First-principles data

PbGeC₂ (space group P-4m2, no. 115) | DFT-PBE | lowest optical phonon at the zone centre (negative if imaginary) 128.2 cm⁻¹
Zn₂PBr (space group R3m, no. 160) | DFT (LDA) | lowest optical phonon at the zone centre (negative if imaginary) 40.08 cm⁻¹
ordered Ge₀.₇₅Si₀.₂₅ (space group C2/m, no. 12), +3% uniaxial deformation along [001] | Tersoff (force field) | lowest optical phonon at the zone centre (negative if imaginary) 110.8 cm⁻¹
bismuth tellurochloride (space group P6₃mc, no. 186), +2% (0001) biaxial strain | PBE+D3(BJ) | lowest optical phonon at the zone centre (negative if imaginary) 19.17 cm⁻¹
ordered In₀.₅Al₀.₅P₀.₅As₀.₅ (space group P3m1, no. 156), +1.5% uniaxial deformation along [11-20] | PET-MAD-S 1.6 (machine-learned potential) | lowest optical phonon at the zone centre (negative if imaginary) 73.37 cm⁻¹
ordered ZrS₁.₅Se₀.₅ (space group P3m1, no. 156) | DFT (LDA) | lowest optical phonon at the zone centre (negative if imaginary) 33.78 cm⁻¹
Na₄PtPdC₄ (space group P-3m1, no. 164) | PET-OMat-S (machine-learned potential) | lowest optical phonon at the zone centre (negative if imaginary) 42.03 cm⁻¹
Ga₃PBiSb (space group Cm, no. 8) | MACE-MPA-0 (machine-learned potential) | lowest optical phonon at the zone centre (negative if imaginary) 51.09 cm⁻¹
ordered In₀.₇₅Ga₀.₂₅Se₀.₇₅S₀.₂₅ (space group P3m1, no. 156), -0.8% (0001) biaxial strain | PBE+D3(BJ) | lowest optical phonon at the zone centre (negative if imaginary) 21.16 cm⁻¹
cubic lithium bismuthide, -1.2% (001) biaxial strain | CHGNet 0.3.0 (machine-learned potential) | lowest optical phonon at the zone centre (negative if imaginary) 114.3 cm⁻¹
CoPtCu (space group P3m1, no. 156) | MACE-MPA-0 (machine-learned potential) | lowest optical phonon at the zone centre (negative if imaginary) 82.44 cm⁻¹
Si₂CGe (space group I-42d, no. 122), +2% (001) biaxial strain | PET-MAD-S 1.6+D3(BJ) (machine-learned potential) | lowest optical phonon at the zone centre (negative if imaginary) 164.9 cm⁻¹
LiMg₆GaO₈ (space group P4/mmm, no. 123), +2% strain along [110], no Poisson relaxation | DFT-PBE | lowest optical phonon at the zone centre (negative if imaginary) 115.9 cm⁻¹ | mean electronic relative permittivity 3.467 | long-wavelength refractive index (mean over directions) 1.862
ScTlSe₂ (space group R-3m, no. 166), -3.6% strain along [0001], no Poisson relaxation | DFT-r2SCAN | lowest optical phonon at the zone centre (negative if imaginary) 54.44 cm⁻¹
CuAu (space group P4/mmm, no. 123), lattice fixed to that of CuIn | DFT-PBE | lowest optical phonon at the zone centre (negative if imaginary) 80.86 cm⁻¹
GaAl2N3 (space group P3m1) | DFT-PBEsol | lowest optical phonon at the zone centre (negative if imaginary) 90.87 cm⁻¹ | mean electronic relative permittivity 4.965 | long-wavelength refractive index (mean over directions) 2.228 | birefringence (extraordinary less ordinary index) 0.043 [observed: GaAl2N3 (alloy, P63mc): refractive index 2.174 (film, in the basal plane, prism coupling at 632.8 nm)]